DFT results

We ran DFT-PBEsol on AlGaO3 (R32, #155) and found that its lattice constant a is 4.894 Å, its lattice constant c is 13.23 Å, its density is 5.254 g/cm³ and its mean distance to the nearest neighbour is 1.897 Å. When Sb2TiFeO6 (Pmm2, #25) is calculated with LAK (remark: not the ground state), the density of states within about 0.2 eV of the Fermi level is 0.146 states/eV per atom, the spin polarisation near the Fermi level is -80.47 % and the largest spin moment on one atom is 3.605 μB. We ran PBE+D2 on RuFe (P4/mmm, #123) (ε_[100] = +0.5%, uniaxial) (remark: doubtful) and found that its volume is 11.7 Å³ per atom. When Pt5Co2Mn3 (P2/m, #10) is calculated with DFT-PBE, the calculated band gap is 0.00 eV. When Co5PtFeMn (Pmmm, #47) (ε_[010] = -2%, uniaxial) is calculated with DFT-PBE, the magnetic moment is 1.76 μB per atom. We ran LDA (VWN) on K2Be2AsSb (P-6m2) and found that its hole mass (harmonic mean over directions) is 0.309 m_e. When CoCuNa4F8 (I4/mcm, #140) is calculated with PBE+U, the formation energy is -2.54 eV per atom. We ran r2SCAN+rVV10 on PbZnPdRu (P4mm, #99) (biaxially strained by -0.8% in the (001) plane) and found that its density of states within about 0.2 eV of the Fermi level is 0.394 states/eV per atom, its mean Fermi velocity is 5.179 10⁵ m/s, its energy relative to the unstrained cell is 1.369 meV/atom and its mean in-plane stress, positive in tension is -1.797 GPa. We ran PET-OMAD-S (machine-learned potential) on W2Nb4C3 (C2/m, #12) and found that its shear modulus (Hill average) is 68.82 GPa, its Young's modulus (Hill average) is 187.5 GPa, its Poisson's ratio (Hill average) is 0.362, its longitudinal speed of sound in a polycrystal is 5.438 km/s, its transverse speed of sound in a polycrystal is 2.526 km/s and its elastic Debye temperature is 357.8 K. When ordered Ga0.6Al0.4N (R3m, #160) (biaxially strained by +1.5% in the (0001) plane) is calculated with DFT-PBEsol, the volume is 11.3 Å³ per atom. We ran MACE-MPA-0 (machine-learned potential) on W2GaCuO8 (P2, #3) (biaxially strained by -4.5% in the (001) plane) and found that its energy relative to the unstrained cell is 32.84 meV/atom and its mean in-plane stress, positive in tension is -10.87 GPa. We ran DFT-PBEsol on FeBa2TeO6 (P4/mmm, #123) (ordered P4/mmm structure with 33% unlike-atom pairs) and found that its volume is 13.6 Å³ per atom. When Ti2ZrPb3O9 (Cmmm, #65) (at 1.5 GPa) is calculated with MACE-MPA-0 (machine-learned potential), the volume is 13.3 Å³ per atom. We ran PET-OMAD-S (machine-learned potential) on Ba2LaNbO6 (C2/m) (remark: without LO-TO splitting) and found that its highest zone-center phonon is 725 cm⁻¹. When ordered Ta0.5Nb0.5N (Imm2, #44) is calculated with DFT-PBEsol, the hole mass (harmonic mean over directions) is 0.155 m_e, the shear modulus (Hill average) is 259.8 GPa, the Young's modulus (Hill average) is 625.0 GPa, the Poisson's ratio (Hill average) is 0.203 and the longitudinal speed of sound in a polycrystal is 7.698 km/s. When Ba3TaTi2O9 (P4/mmm) (+1% uniaxial strain along [110]) is calculated with DFT-PBE, the volume is 13.6 Å³ per atom. We ran PET-OMAD-S (machine-learned potential) on V5CN4 (R-3m, #166) (biaxially strained by +2% in the (11-20) plane) and found that its energy relative to the unstrained cell is 10.64 meV/atom and its mean in-plane stress, positive in tension is 9.693 GPa. We ran DFT-PBEsol on YO (yttrium monoxide) (F-43m, #216) and found that its density of states within about 0.2 eV of the Fermi level is 0.757 states/eV per atom and its mean Fermi velocity is 3.960 10⁵ m/s. We ran DFT-PBEsol on GaAlAs2 (Cm) and found that its hole mass (harmonic mean over directions) is 0.176 m_e. We ran DFT-PBE on an ultrathin sheet of CdBr2 (cadmium bromide) (-0.75% in-plane biaxial strain) and found that its mean distance to the nearest neighbour is 2.812 Å, its height between the outermost atoms is 3.164 Å, its shortest distance from Br to its first shell of neighbours is 2.812 Å and its longest distance from Br to its first shell of neighbours is 2.812 Å. When ordered PbTe0.5S2.5 (C2/c, #15) is calculated with MACE-MPA-0 (machine-learned potential), the volume is 25.7 Å³ per atom. We ran DFT-PBEsol on AlGaInSb3 (Imm2, #44) (ε_[001] = -1%, uniaxial) (remark: without LO-TO splitting) and found that its highest zone-center phonon is 314 cm⁻¹. We ran DFT-PBE on cubic cesium lead fluoride (Pm-3m, #221) (biaxially strained by -1% in the (001) plane) and found that its volume is 23.1 Å³ per atom. In the lab, unstrained CsPbF3 (Pm-3m) shows a volume of 22.12 Å³/atom (diffraction). We ran PET-MAD-S 1.6 (machine-learned potential) on Al4HfNa (Pm, #6) and found that its bulk modulus is 74 GPa.